vdW-DF2 predicts that SiO2 [P6222] (+3.6% shear strain between [0001] and [11-20]) has a total energy per atom referenced to zero strain of 0.438 meV atom⁻¹ and a shear stress of 0.643 GPa.

DFT-PBEsol gives SiGe [Imm2] (-1.5% biaxial strain in the (001) plane, other dimensions held) a calculated bandgap energy of 0.00 eV. As measured, Si0.5Ge0.5 (alloy, amorphous) has an optical gap of 1.45 eV (film, hydrogenated a-Si,Ge:H, about 50 at.% Ge, glow discharge, Tauc plot).

PBE0@PBE gives collinsite (Ca₂MgH₄P₂O₁₀) ((001) in-plane biaxial strain of +1%) a calculated bandgap energy of 8.20 eV.

PET-OMat-S (machine-learned potential) gives HfZrVN₃ [P3m1] (remark: without LO-TO splitting) a top zone-centre optical mode of 535 cm-1.

SevenNet-0 (machine-learned potential) predicts that PbSi₅ [P3m1] (remark: doubtful: it relaxed to a cell whose proportions differ from the given one's by over 8%) has an elastic stiffness constant C11 of 88.33 GPa, an elastic stiffness constant C12 of 38.54 GPa, an elastic stiffness constant C13 of 39.64 GPa, an elastic stiffness constant C33 of 75.13 GPa and an elastic stiffness constant C44 of -0.88 GPa.

DFT-PBE predicts that AuCoSn₂ [R3] has a ρ of 10.16 g/cc, an average nearest-neighbor distance of 2.624 Å, an a of 7.227 Å, a c of 16.05 Å and an avg. NN distance at the Co site (8 neighbors) of 2.680 Å.

DFT (r2SCAN) predicts that ScBAs₂ [Amm2] (remark: doubtful: it includes the strain energy of another functional's geometry) has a formation energy per atom of -0.30 eV per atom.

DFT-PBE gives Pd₂AgRu [Fm3̄m] an average DOS within approximately ±0.2 eV of the Fermi level of 0.975 states/eV per atom, an average Fermi velocity of 2.064 10⁵ m/s, a spin polarization near the Fermi level of -52.35 % and a largest atomic spin magnetic moment of 2.037 μB.

DFT (LDA) predicts that WReTe₄ [Cm] (remark: doubtful: it includes the strain energy of another functional's geometry) has a formation energy per atom of 0.09 eV per atom.

DFT (r2SCAN) gives Ni₃Au₂Cd₃ [Pmmm] ((001) in-plane biaxial strain of +0.8%) a V/N of 15.6 Å³ per atom.

HSE06@PBE predicts that BC₂N [Pmm2] (uniaxially strained by +3% along [010]) has a calculated bandgap energy of 2.70 eV. In the lab, unstrained BC2N (phase not stated) shows a band gap of 2.1 eV (indirect, high-resolution EELS).

GFN1-xTB (tight binding) predicts that GeSi13 [R3m] (+2% biaxial strain in the (0001) plane) has a directional harmonic mean hole mass ⟨1/m_h*⟩⁻¹ of 0.312 m0.

DFT-PBEsol predicts that RbMnTe₂ [I4̄m2] ((100) in-plane biaxial strain of +2%) has an average DOS within approximately ±0.2 eV of the Fermi level of 0.417 states/eV per atom, an average Fermi velocity of 3.673 10⁵ m/s, a spin polarization near the Fermi level of 99.93 % and a largest atomic spin magnetic moment of 4.012 μB.

PET-OMat-S (machine-learned potential) gives GeSi₇ [R3m] ((0001) in-plane biaxial strain of +0.8%) a V/N of 21.0 Å³ per atom.

DFT-PBE gives a 2D form of HfSeTe an a of 3.871 Å, an average nearest-neighbor distance of 2.756 Å and a thickness excluding van der Waals radii of 3.338 Å.

DFT-PBE gives lithium hexafluoromanganate(IV) (Li₂MnF₆) [P3̄1c] (uniaxially strained by +1.5% along [0001]) a V/N of 11.0 Å³ per atom. Experimentally, unstrained Li2MnF6 (P-3m1) has a volume of 10.44 Å³/atom (diffraction).